Computed values

Mo2Ta3N5 in R-3m, No. 166, at 20 GPa by MACE-MPA-0 (machine-learned potential) => average volume per atom 10.2 A^3/atom
In3PAs2 in C222, No. 21 by PET-MAD-S 1.6 (machine-learned potential) => average volume per atom 27.5 A^3/atom
antifluorite lithium selenide, +1% biaxial strain in the (110) plane by PBEsol => average volume per atom 17.8 A^3/atom; vs experiment: unstrained Li2Se (Fm-3m): volume = 18.05 Å³/atom (diffraction)
ZnGeO2 in Cmc21, at 4.5 GPa by LDA => average volume per atom 10.8 A^3/atom
RuNiCu3 in I4mm, No. 107 by PET-OMat-S (machine-learned potential) => average volume per atom 12.1 A^3/atom
strontium aluminum tantalate (Sr2AlTaO6) in P4/mmm, No. 123 by MACE-MPA-0 (machine-learned potential) => average volume per atom 12.4 A^3/atom
InGaN2 in R-3m by PBEsol => average volume per atom 11.0 A^3/atom
CuAu-ordered GaSb0.5As0.5 by PET-OMat-S (machine-learned potential) => average volume per atom 26.9 A^3/atom